DFT (PBE) run on L12 Ni3Pt finished: net magnetic moment μ = 0.62 Bohr magnetons per atom [experimental value: saturation moment per atom 0.38 μB (Cu3Au type (L1_2), ordered, annealed, ordered; extrapolated to 0 K)]
PBE+rVV10L run on Fe2PBr (P4mm), sheet, 2 layers finished: net magnetic moment μ = 1.15 Bohr magnetons per atom
r2SCAN meta-GGA run on alpha-MnSO4 finished: net magnetic moment μ = 0.83 Bohr magnetons per atom
DFT (PBEsol) run on B1 Co2 (I4/mcm) finished: net magnetic moment μ = 0.61 Bohr magnetons per atom [experimental value: saturation moment per atom 0.507 μB (Al2Cu type, bulk magnetic measurements)]
DFT (PBEsol) run on Fe3 Ni2 (Fmmm) finished: net magnetic moment μ = 1.65 Bohr magnetons per atom [experimental value: Fe0.6Ni0.4 (alloy, Fm-3m): saturation moment per atom 1.8 μB (experimental value quoted from Swartzendruber et al.)]
WC run on Ni1 O6 Pb1 Sr1 W1 (F-43m) finished: net magnetic moment μ = 0.20 Bohr magnetons per atom
DFT-LDA run on O6 Pb1 Ru1 Sr2 (C2/m) finished: net magnetic moment μ = 0.14 Bohr magnetons per atom
DFT (PBEsol) run on As2 Ca1 Co2, (101)-oriented film, ca. 11 Å thick, in the ordered crystal's own setting finished: net magnetic moment μ = 0.04 Bohr magnetons per atom
DFT (PBE) run on LaNi2Pt3 (Cmmm) finished: net magnetic moment μ = 0.13 Bohr magnetons per atom
r2SCAN meta-GGA run on KCrF3 (C2/m) finished: net magnetic moment μ = 0.80 Bohr magnetons per atom
WC run on MnCo3 (P4/mmm), (110) surface, 3.9 Å film finished: net magnetic moment μ = 2.17 Bohr magnetons per atom
DFT (PBEsol) run on Co2 Fe2 Ni1 Pt1 (1 1 0) (P4/mmm), 8.2-Å-thick slab finished: net magnetic moment μ = 1.72 Bohr magnetons per atom